crystal & symmetry & system & theory & remark & V/N [A^3/atom] & experiment \\
\hline
VAu2 & Cmcm & -0.5% biaxial strain in the (001) plane & PET-OMat-S (machine-learned potential) & doubtful & 17 & unstrained VAu2 (Cmcm): volume 15.93 Å³/atom (diffraction) \\
MgZn4S4Se & Imm2 & - & AM05 & - & 21 & - \\
ZrHfGa4 & P6/mmm & - & r²SCAN & - & 17 & - \\
PdAu2Sn4 & R-3m & - & r²SCAN & - & 23 & - \\
Co2Sn3 & P-4c2 & -2% biaxial strain in the (001) plane & PBEsol & - & 17 & - \\
MnTaMoIr & P-43m & - & rVV10 & - & 16 & - \\
MgZr3N4 & Pm-3m & - & HSE06 & - & 12 & - \\
C7H13Cl2N & P212121 & - & PET-OMAD-S+D3(BJ) (machine-learned potential) & - & 9 & volume 9.96 Å³/atom (293 K, diffraction) \\
LaMoN3 & P21/m & +1% biaxial strain in the (001) plane & HSE06 & - & 17 & - \\
orthorhombic SrCuO2 & - & -1% uniaxial strain along [010] & HISS & - & 14 & - \\
Zr3NbMg2C2 & P-6m2 & - & r²SCAN & - & 18 & - \\
Rb2AgP & Cmcm & - & PET-OMAD-S (machine-learned potential) & - & 30 & - \\
Ti3Te & Pm-3n & +1% uniaxial strain along [001] & HSE06 & - & 17 & - \\
silver aluminum selenide & Ibam & - & PBEsol & - & 24 & AgAlSe2 (I-42d): volume 23.83 Å³/atom (diffraction) \\
orthorhombic beryllium silicon nitride & - & +0.75% biaxial strain in the (001) plane & PBEsol & - & 8 & unstrained BeSiN2 (Pna21): volume 8.36 Å³/atom (diffraction) \\
chalcopyrite copper gallium sulfide & - & -3% uniaxial strain along [110] & HSE06 & - & 19 & unstrained CuGaS2 (I-42d): volume 18.75 Å³/atom (diffraction) \\
HfNbSe2Te2 & C2/m & -1% biaxial strain in the (100) plane & r²SCAN+rVV10 & - & 26 & - \\
MgCdHg2Te4 & P4mm & - & PBEsol & - & 27 & - \\
GaB4As3PSb & P1 & at 6 GPa & PET-OMat-S (machine-learned potential) & - & 15 & - \\
CaAu4In2 & I4/mmm & - & r²SCAN & - & 21 & - \\
Mo7Pt & P4/mmm & - & SevenNet-0 (machine-learned potential) & - & 16 & - \\
ZrNbPd2Si4 & Pm & - & WC & - & 16 & - \\
B2 ruthenium aluminide & Pm-3m & - & PET-OMAD-S (machine-learned potential) & - & 13 & volume 13.39 Å³/atom (diffraction) \\
CoN & P63mc & - & r²SCAN & - & 9 & - \\